A15 Nb3Au; r2SCAN+rVV10; atomic volume 17.6 Å³/atom [lab value: volume = 17.56 Å³/atom (diffraction)]
LaMg9Pd3 [C2/m], hydrogen interstitial (H(i)); DFT-r2SCAN; Δμ_tot of the cell upon incorporation of a single H atom 0.00 Bohr magnetons
Zr3Si [P4_2/n], (1 1 0)-oriented surface; DFT-r2SCAN; work function φ 3.34 eV
PrMgRh [Pnma], (1 0 1)-oriented surface, slab: large; BEEF-vdW, on RPBE's structures; BEEF-vdW hydrogen adsorption energy E_ads -0.55 eV